First-principles data

Task: estimate the WC result for Ca3 Pb1 (Pm-3m) (remark: doubtful: the average over energy may be far from the value at the Fermi level itself, and can even change the other way).
Answer: density of states within about 0.2 eV of the Fermi level 0.716 states/eV per atom and mean Fermi velocity 1.716 10⁵ m/s

Q: What does GGA-PBE give for face-centered cubic Cu?
A: The lattice constant a is 3.620 Å, the density is 8.895 g/cm³ and the mean distance to the nearest neighbour is 2.560 Å.
Experiment gives it a = 3.62 Å (293 K) and a density of 8.96 g/cm³ (cubic, 298 K).

Q: What does GGA-PBE give for Au5 Ta6 V4 (P4_2/mnm)?
A: The energy of formation is 0.00 eV per atom.

Task: estimate the HSE06 result for Ge3Si3N8 (Cc).
Answer: theoretical band gap 4.60 eV

Q: What does PET-MAD-S 1.6 (machine-learned potential) give for In1 N4 Sc3 (Cmmm)?
A: The energy of formation is -1.65 eV per atom.

Task: estimate the PBE0 result for alpha-Sr3P2O8 (R-3m).
Answer: theoretical smallest direct gap 8.421 eV

Q: What does GGA-PBE give for C2 Si1 Ti1 (Ima2)?
A: The hole mass (harmonic mean over directions) is 1.636 m_e.

Task: estimate the PET-MAD-S 1.6 (machine-learned potential) result for trigonal Te.
Answer: volume 36.5 Å³ per atom
When it is measured, the volume is 33.77 Å³/atom (diffraction).

Task: estimate the GGA-PBE result for Mn1 Mo1 Os1 Zr1 (I-4m2).
Answer: volume 15.7 Å³ per atom

Q: What does SevenNet-0 (machine-learned potential) give for Ga4 N3 Sb1 (P3m1) (under an applied pressure of 2 GPa)?
A: The volume is 15.1 Å³ per atom.

Q: What does r²SCAN give for Mg1 O4 Si1 Zn1 (C2/m) (-3% [010] uniaxial strain)?
A: The mean electron mass is 0.38 electron masses.

Task: estimate the rev-vdW-DF2 result for 1T-TiSe2 (+1.6% isotropic strain within the (0001) plane).
Answer: volume 21.9 Å³ per atom
Experiment gives unstrained TiSe2 (P-3m1) a volume of 21.60 Å³/atom (diffraction).